DFT results

Compound & Symmetry & Theory & Remark & Result & experimental value \\
\hline
Tl2MgC2O6 & R-3m & r2SCAN+rVV10 & - & density 6.20 g/cm³; ΔE vs. competing phases 9 meV per atom; cohesion energy 5.24 eV/atom & - \\
Au5Li3Na8O8 & Amm2 & r2SCANh & - & calculated energy gap 2.93 eV & - \\
SnNa2S3 & Cc & DFT (r2SCAN) & - & volume 26.8 Å3/atom & - \\
SnZrTe & P4/nmm & hybrid DFT (HSE06) & - & calculated energy gap 0.00 eV & - \\
Co2AgCl6 & P21/m & r2SCAN+U & - & total magnetic moment per atom 0.00 μB/atom & - \\
CsNbMoTcS3 & P21/m & r2SCAN+rVV10 & - & density 5.19 g/cm³; cohesion energy 5.26 eV/atom; density of states at the Fermi level 0.101 per eV per atom & - \\
Ti2Ce3N6 & I4/mmm & DFT (r2SCAN) & - & volume 13.6 Å3/atom & - \\
ZnTlPS4 & I222 & r2SCAN+rVV10 & - & volume 24.8 Å3/atom & - \\
infinite-layer FeSrO2 & P4/mmm & DFT (r2SCAN) & - & formation energy from the elements -2.24 eV/atom & - \\
NbNi2Li5O8 & Pc & DFT (r2SCAN) & - & density 4.42 g/cm³; ΔE vs. competing phases 12 meV per atom; cohesion energy 4.98 eV/atom & - \\
vanadium(II) fluoride & Pa-3 & r2SCAN+U+rVV10 & - & transport spin polarization for the optimal current direction 0.0 %; maximal altermagnetic spin-splitting energy 0.00 eV; average altermagnetic spin splitting 0.000 eV; stabilization energy of the best altermagnetic state over the best non-altermagnetic state -0.6 meV per magnetic atom & - \\
scandium vanadate & Cmcm & hybrid DFT (HSE06) & - & calculated energy gap 4.63 eV & ScVO4 (I41/amd): optical gap 3.49 eV (77 K, lowest band of the luminescence excitation spectrum) \\
LiFe2TiO6 & P1 & r2SCAN+U & - & max. atomic moment 3.89 Bohr magnetons; magnetization 0.12 T; E(lowest non-FM order) − E(FM) -93 meV per magnetic atom & - \\
RhPt2PdO6 & Cmmm & hybrid DFT (HSE06) & - & calculated lowest direct bandgap 1.26 eV & - \\
Cr(AsF6)F2 & C2/c & r2SCAN+U+rVV10 & the magnetic order is undecided & max. atomic moment 2.41 Bohr magnetons; magnetization 0.22 T; E(lowest non-FM order) − E(FM) 0.0 meV per magnetic atom & - \\
SrAgTeF & P4/nmm & r2SCAN+rVV10 & - & formation energy from the elements -2.17 eV/atom & - \\
strontium disilicide & P42/mmc & DFT (r2SCAN) & - & total magnetic moment per atom 0.00 μB/atom & - \\
Sr3MnAsF5 & R3m & r2SCAN+U & - & volume 18.4 Å3/atom & - \\
Ag2CsPS4 & C2 & r2SCAN+rVV10 & - & total magnetic moment per atom 0.00 μB/atom & - \\
NbVC2 & R-3m & DFT (PBE) & - & density 6.86 g/cm³; ΔE vs. competing phases 96 meV per atom; cohesion energy 7.47 eV/atom; density of states at the Fermi level 0.43 per eV per atom & - \\
OsSi & Pm-3m & DFT (PBE) & - & bulk modulus B 290 GPa & - \\
Sc3SbSe6 & C2/m & r2SCAN+rVV10 & - & formation energy from the elements -1.50 eV/atom & - \\
ordered MgTe0.5S0.5 & I-42d & r2SCAN+rVV10 & - & total magnetic moment per atom 0.00 μB/atom & - \\
SnRbF3 & R3m & r2SCAN+rVV10 & - & density 4.21 g/cm³; cohesion energy 4.04 eV/atom & - \\